Computed values

formula & symmetry & case & measured & theory & remark & result \\
\hline
La$_2$NiO$_2$ & I4/mmm & - & - & PBEsol+SOC & doubtful: the cell's symmetry or starting geometry may have kept it from a lower structure & electronic density of states near the Fermi level (within about 0.2 eV) 0.565 states/eV per atom; maximum local spin moment 0.000 μB \\
LaYGa$_2$ & Amm2 & - & - & optPBE-vdW & - & electronic density of states near the Fermi level (within about 0.2 eV) 0.798 states/eV per atom; mean Fermi speed 2.362 10⁵ m/s \\
Ca$_4$Pt & Pm-3m & same cell size and shape as Ca$_4$Ni & - & HSE06 hybrid DFT & - & electronic density of states near the Fermi level (within about 0.2 eV) 0.505 states/eV per atom \\
CaLa2Zn & P4/mmm & +0.8% biaxial strain in the (100) plane & - & DFT (PBEsol) & - & electronic density of states near the Fermi level (within about 0.2 eV) 1.153 states/eV per atom; mean Fermi speed 2.444 10⁵ m/s; strain energy per atom 0.554 meV per atom; avg. in-plane stress (+ = tension) 0.306 GPa \\
La$_4$SnGe$_3$ & Cm & (010) biaxial strain, ε = -1% & - & SCAN & - & electronic density of states near the Fermi level (within about 0.2 eV) 0.794 states/eV per atom \\
L12 Fe$_3$Ge & - & (001) biaxial strain, ε = +1.6% & unstrained Fe3Ge (Pm-3m): ordered moment 2.2 μB (for Fe, magnetization and Mossbauer spectroscopy) & DFT (PBEsol) & - & electronic density of states near the Fermi level (within about 0.2 eV) 0.775 states/eV per atom; mean Fermi speed 2.382 10⁵ m/s; spin polarization near E$_F$ -63.86 %; maximum local spin moment 2.250 μB; strain energy per atom 2.454 meV per atom; avg. in-plane stress (+ = tension) 2.010 GPa \\
ScTaP$_2$ & I4$_1$/amd & - & - & r²SCAN+SOC & - & electronic density of states near the Fermi level (within about 0.2 eV) 0.466 states/eV per atom \\
La$_2$ZnIn & Pmm2 & - & - & r2SCAN meta-GGA & - & electronic density of states near the Fermi level (within about 0.2 eV) 0.782 states/eV per atom; mean Fermi speed 2.746 10⁵ m/s; Drude ħω_p (rms average over x, y and z) 2.623 eV; (ρλ)_avg over directions 23.00 10⁻¹⁶ Ω m² \\
Fe$_7$Ga & I4/mmm & (110) biaxial strain, ε = -1.5% & - & DFT (PBEsol) & - & electronic density of states near the Fermi level (within about 0.2 eV) 1.068 states/eV per atom; spin polarization near E$_F$ 0.24 %; maximum local spin moment 2.315 μB; strain energy per atom 3.162 meV per atom; avg. in-plane stress (+ = tension) -2.866 GPa \\
PtNi5 & P-6m2 & on the lattice of CoNi5 & - & r2SCAN meta-GGA & - & electronic density of states near the Fermi level (within about 0.2 eV) 1.634 states/eV per atom; spin polarization near E$_F$ -82.03 %; maximum local spin moment 0.796 μB \\
La2PtPdP2 & P-6m2 & - & - & DFT-LDA & - & electronic density of states near the Fermi level (within about 0.2 eV) 0.367 states/eV per atom \\
TiAg$_5$ & P4/mmm & - & - & DFT (PBEsol) & - & electronic density of states near the Fermi level (within about 0.2 eV) 0.675 states/eV per atom; Voigt–Reuss–Hill shear modulus 30.09 GPa; isotropic Young's modulus in the Voigt–Reuss–Hill (VRH) scheme 83.40 GPa; elastic tensor component C$_{11}$ 151.1 GPa; elastic tensor component C$_{12}$ 96.80 GPa; elastic tensor component C$_{13}$ 114.1 GPa \\
Ta & Im-3m & -1.5% biaxial strain in the (111) plane & unstrained Ta (Im-3m): plasma energy 6.2 eV, plasma energy 7.2 eV (295 K, Drude fit) & DFT-LDA & - & electronic density of states near the Fermi level (within about 0.2 eV) 1.385 states/eV per atom; mean Fermi speed 5.874 10⁵ m/s; Drude ħω_p (rms average over x, y and z) 9.089 eV; ω$_p$ (basal plane) 9.082 eV; Drude ħω_p (c-axis component) 9.102 eV; (ρλ)_avg over directions 4.094 10⁻¹⁶ Ω m² \\
Ta$_2$AgAl & I4/mmm & - & - & r2SCAN meta-GGA & - & electronic density of states near the Fermi level (within about 0.2 eV) 0.570 states/eV per atom; Drude ħω_p (rms average over x, y and z) 5.502 eV; ω$_p$ (basal plane) 6.207 eV; (ρλ)_avg over directions 11.05 10⁻¹⁶ Ω m²; basal-plane ρλ 9.170 10⁻¹⁶ Ω m²; ρ$_0$ × λ (∥ c) 18.73 10⁻¹⁶ Ω m² \\
NbTa4 & I4/mmm & on the lattice of NbW4 & - & DFT (PBEsol) & - & electronic density of states near the Fermi level (within about 0.2 eV) 1.203 states/eV per atom; Drude ħω_p (rms average over x, y and z) 9.353 eV; ω$_p$ (basal plane) 9.553 eV; Drude ħω_p (c-axis component) 8.940 eV; (ρλ)_avg over directions 4.006 10⁻¹⁶ Ω m²; basal-plane ρλ 3.833 10⁻¹⁶ Ω m² \\
LaGaAsF & P4/nmm & - & - & r²SCAN+SOC & - & electronic density of states near the Fermi level (within about 0.2 eV) 0.428 states/eV per atom \\